1. antiperovskite tetramanganese nitride (Pm-3m), +0.5% strain applied along the [001] axis: PET-OMat-S (machine-learned potential) volume 11 Å³ per atom [expt.: unstrained Mn4N (Pm-3m): volume = 11.57 Å³/atom (diffraction)]
2. Y2AgCu (P4/mmm): HSE06 volume 23 Å³ per atom
3. Zn2PdNiAs2 (P-4m2): r2SCAN volume 16 Å³ per atom
4. GaBiO3 (R3c): r2SCAN volume 12 Å³ per atom
5. AlAgSiSe4 (I-4): HSE06 volume 25 Å³ per atom
6. GaMo6Sb (Pm-3): LAK volume 16 Å³ per atom
7. PoAl2S4 (I4/m): PET-MAD-S 1.6 (machine-learned potential) volume 25 Å³ per atom
8. ordered Ga0.25Al0.75 (C2/m): vdW-DF volume 18 Å³ per atom
9. palladium silicide (Immm): PET-OMat-S (machine-learned potential) volume 14 Å³ per atom [expt.: Pd2Si (P-62m): volume = 13.94 Å³/atom (diffraction)]
10. Cr4La2Si3GeC2 (I4mm): r2SCAN volume 15 Å³ per atom
11. CuSrGe (I41md): PBEsol volume 22 Å³ per atom
12. W2InScN6 (Pm): SevenNet-0 (machine-learned potential) volume 14 Å³ per atom
13. Mo2SSe2Te (P3m1): rVV10 volume 22 Å³ per atom
14. Mg3HgSe4 (P-43m): r2SCAN volume 27 Å³ per atom
15. Zn3Cd2S4Se (I-4m2): PBE0 volume 23 Å³ per atom
16. CaAl2SiSn (P3m1): PET-OMAD-S (machine-learned potential) volume 23 Å³ per atom